First-principles data

SbNOF6 (#2) (element: O, hole: whole) was studied in r2SCAN, with a whole hole, where its first inflection point of the O K-edge with a full core hole equals 535.0 eV, its position of the lowest-energy peak in the oxygen K-edge X-ray absorption spectrum calculated with a full 1s core hole equals 535.4 eV, its X-ray absorption cross section at the first maximum of the oxygen K edge in the full-core-hole approximation equals 7.469 Mb and its photon energy of the most intense O 1s NEXAFS resonance with a full core hole equals 535.4 eV.
Li2Si2O5 (Pbcn) was studied in HSE06, where its theoretical Eg (direct) equals 7.40 eV.
Within HSEsol, ordered In0.25Al0.75N (#31) is found to have a theoretical Eg (direct) of 4.04 eV, a theoretical fundamental gap including spin–orbit effects of 4.04 eV, a D_calc of 4.63 g/cc and an E_compound − E_competing phases of 19 meV per atom.
Within r2SCAN, Reuss's bound at 300 K, BaEuF4 (I41/amd) is found to have a Reuss bulk modulus KR at 300 K (r2SCAN) of 63.1 GPa.
Within r2SCAN, NaAlF4 (Cmcm) is found to have a theoretical energy gap of 7.77 eV.
Within r2SCAN, BaSbF5 (#129) is found to have an electronic contribution to the dielectric constant of 2.61.
PbIn2S4 (Pnma) was studied in r2SCAN, where its compression modulus equals 63 GPa.
Within HSE06, MgNi3O4 (I4/mmm) (remark: without scattering by spins) is found to have an a-axis lattice thermal conductivity at 300 K (BTE, HSE06) of 43.65 W m-1 K-1, a lattice contribution to the thermal conductivity along b at 300 K (Boltzmann transport, HSE06 hybrid functional) of 43.65 W m-1 K-1, a κL,c (300 K, BTE, HSE06) of 43.90 W m-1 K-1, a HSE06-BTE average κ_lat at 300 K with no isotope scattering of 44.77 W m-1 K-1 and a HSE06 BTE lattice thermal conductivity κL in the best-conducting direction at 300 K of 43.90 W m-1 K-1.
hexagonal WSi2 (P6222) was studied in r2SCAN, at 300 K with vibrations, where its phonon-corrected volume V at 300 K from the r2SCAN meta-GGA equals 13.45 A^3/atom. Experiment gives WSi2 (I4/mmm) a volume of 13.48 Å³/atom (diffraction).
Within G0W0 from r2SCAN, SbBr4 (#215) is found to have a G0W0 band narrowing at the Fermi level (r2SCAN starting point) of -1 %, an occupied quasiparticle bandwidth from one-shot GW on r2SCAN of 1.19 eV and a G_0W_0(r²SCAN) QP spectral weight Z at the Fermi energy of 0.52.
Within r2SCAN, SrHfTaVCo2RuSb4 (#160) (temperature: 300) is found to have a largest eigenvalue of κ_lat (r2SCAN, phonon BTE, T = 300 K) of 7.81 W m-1 K-1, a directionally averaged lattice thermal conductivity κl at 300 K for a monoisotopic composition (Peierls–Boltzmann equation, r2SCAN) of 6.44 W m-1 K-1, a relative weight of four-phonon processes in the scattering of heat-conducting phonons at 300 K (r2SCAN Boltzmann transport) of 3.9 %, a Λ50 at 300 K (phonon BTE, r2SCAN) of 33.8 nm, a κph,a (300 K, r2SCAN BTE) of 7.81 W m-1 K-1 and a κ_lat,b (300 K, BTE, r2SCAN) of 7.81 W m-1 K-1.
Within r2SCAN, V11ReSi4 (#115) is found to have an average volume per atom of 12.8 A^3/atom.
Within r2SCAN, the (010) surface of Fe4GaAl3 (Pmmm) is found to have a surface energy per unit area of 1.81 J/m².
La16Al15SbO48 (#146) (element: O) was studied in HSE06, with a core hole, where its maximum O 1s XPS binding-energy difference ΔBE between sites (HSE06) equals 0.90 eV.
Within r2SCAN, ZrNb4 (#87) is found to have a theoretical energy gap of 0.00 eV.
Within PBEsol, Li7MgCu4Ge4 (#215) is found to have a D_calc of 4.91 g/cc and a DOS(EF) of 0.25 per eV per atom.